* LiBGeSe4 (space group I-4, no. 82): DFT-PBEsol (remark: doubtful) hole conductivity effective mass (directional harmonic mean) 0.695 m0
* anatase TiO2 (space group I4_1/amd, no. 141), under 7.5 GPa pressure: DFT (LDA) hole conductivity effective mass (directional harmonic mean) 1.318 m0; vs experiment: TiO2 (anatase, I41/amd) at ambient pressure: hole mass 0.8 m_e
* antifluorite Li2Se: DFT-PBE hole conductivity effective mass (directional harmonic mean) 0.582 m0
* SrCa3Zn2N4 (space group Amm2, no. 38): DFT (LDA) (remark: doubtful) hole conductivity effective mass (directional harmonic mean) 0.781 m0
* MgAl2O4 spinel: TPSS hole conductivity effective mass (directional harmonic mean) 2.681 m0
* B2NP (space group P-4m2, no. 115), -1.5% (001) biaxial strain, out-of-plane dimension fixed: DFT-PBEsol hole conductivity effective mass (directional harmonic mean) 0.282 m0, energy relative to the unstrained structure 7.166 meV atom⁻¹, half-trace of the in-plane stress tensor (compression negative) -9.176 GPa
* zinc-blende AlP, uniaxially strained by -1% along [001]: DFT-PBEsol hole conductivity effective mass (directional harmonic mean) 0.346 m0, energy relative to the unstrained structure 0.535 meV atom⁻¹, σ_uniaxial (tensile > 0) -0.805 GPa
* CsRb3I4 (space group Pm-3m, no. 221): DFT (LDA) hole conductivity effective mass (directional harmonic mean) 0.887 m0, Hill shear modulus 5.90 GPa, isotropic Young's modulus in the Voigt–Reuss–Hill (VRH) scheme 15.60 GPa, frequency of the highest optical mode at Γ in the computed cell 96.57 cm^-1, mixing energy relative to RbI and CsI in the Fm-3m structure 8.850 meV atom⁻¹, polycrystalline Poisson's ratio ν (Hill average) 0.323
* NaInSe2 (space group R-3m, no. 166): DFT-PBEsol hole conductivity effective mass (directional harmonic mean) 0.576 m0, Hill shear modulus 25.14 GPa, isotropic Young's modulus in the Voigt–Reuss–Hill (VRH) scheme 62.87 GPa, C11 88.20 GPa, C12 29.81 GPa
* AlB2N3 (space group I-4m2, no. 119): PBE+D3(BJ) (remark: doubtful) hole conductivity effective mass (directional harmonic mean) 0.800 m0
* wurtzite ZnS (space group P6_3mc, no. 186), (0001) biaxial strain, ε = +3%: WC hole conductivity effective mass (directional harmonic mean) 0.367 m0; vs experiment: unstrained ZnS (P63mc): hole mass 0.49 m_e (in the basal plane, top)
* MgCdZnTe3 (space group P3m1): PBEsol+D3(BJ) hole conductivity effective mass (directional harmonic mean) 0.231 m0